Simulation summary

Compound  Space group  Case  Theory  Remark  Calculated bandgap energy [eV]  experiment
CsRbAgTaTe4  P-1  -  DFT-HSE06  -  1.9  -
monoclinic Ca$_2$Nb$_2$O$_7$  P2$_1$  -  DFT-HSE06  -  4.6  Ca2Nb2O7 (phase not stated): band gap 4.3 eV (powder)
rhombohedral SiO$_2$  R$\bar{3}$c  -  DFT-r2SCAN  -  6.4  SiO2 (α-quartz, P3121): band gap 8.9 eV
orthorhombic Cs$_2$Te  Pnma  -  DFT-HSE06  -  2.6  band gap 3.2 eV (p-type)
LiHg2GaS4  I-42m  -  HSE06+D3  -  2.1  -
Y4C2Se  R-3m  -  vdW-DF3-opt2  -  0.0  -
rhombohedral ZnSi$_8$S  R3m  -  evGW0  -  1.2  -
BeSiP2  Pmc21  -  GW (G₀W₀@r2SCAN)  -  1.8  -
orthorhombic Ba$_2$HfTe$_4$  Pbam  -  DFT-HSE06  -  1.1  -
Li2BaW2O8  C2/c  -  DFT-r2SCAN  -  5.5  -
InGaO2  I4/mcm  -  HSE06+D3  -  1.2  -
triclinic Tl$_5$VO$_5$  P1  without spin polarization  r2SCAN+rVV10  -  1.9  -
Bi2VTe4  R-3m  -  DFT-HSE06  -  1.1  -
cubic Mg$_2$GeO$_4$  Fd$\bar{3}$m  -  DFT-HSE06  -  5.2  Mg2GeO4 (spinel, Fd-3m): optical gap 5.1 eV (film, spectroscopic ellipsometry)
orthorhombic RbKHg$_2$Sb$_2$Te$_5$Se  Pmn2$_1$  -  r2SCANh  -  1.5  -
orthorhombic Zn$_2$PN$_3$  Cmc2$_1$  -  DFT-HSE06  -  4.2  optical gap 3.7 eV (at an unstated temperature, by diffuse reflectance spectroscopy, on a powder)
trigonal Mg$_2$ZnSb$_2$  P3m1  -  DFT-HSE06  without spin-orbit coupling  0.3  -
cubic Ag$_3$TaTe$_4$  P$\bar{4}$3m  -  DFT-HSE06  -  1.9  -
triclinic Al$_6$As$_4$O$_{15}$  P$\bar{1}$  -  DFT-HSE06  -  5.1  -
monoclinic MgSi$_4$(CN$_2$)$_3$N$_4$  P2  -  PBE0  -  6.3  -
valentinite (Sb$_2$O$_3$)  -  -  r2SCAN+rVV10  -  2.3  optical gap 3.32 eV (taking the transition as direct, at an unstated temperature, by diffuse reflectance, on a powder)
trigonal Li$_2$SnF$_6$  P$\bar{3}$1m  -  DFT-HSE06  -  7.8  -
trigonal Ga$_2$PSe  P3m1  -  r2SCAN+rVV10  -  0.8  -
NiGe5As4  I-4  -  DFT-HSE06  -  0.0  -